Computed values

* Hf₃TiS₃Se₅ (P3m1): vdW-DF-C09 mean atomic volume 22.7 Å³/atom
* SnZnO₂ (P4mm): optB88-vdW mean atomic volume 16.6 Å³/atom
* GaSb (I-4m2), at 0.5 GPa: MACE-MPA-0 (machine-learned potential) mean atomic volume 23.7 Å³/atom
* PbF₂ (P4₂/mnm): GGA-PBEsol mean atomic volume 20.3 Å³/atom [experiment: PbF2 (Fm-3m): volume = 18.02 Å³/atom (diffraction)]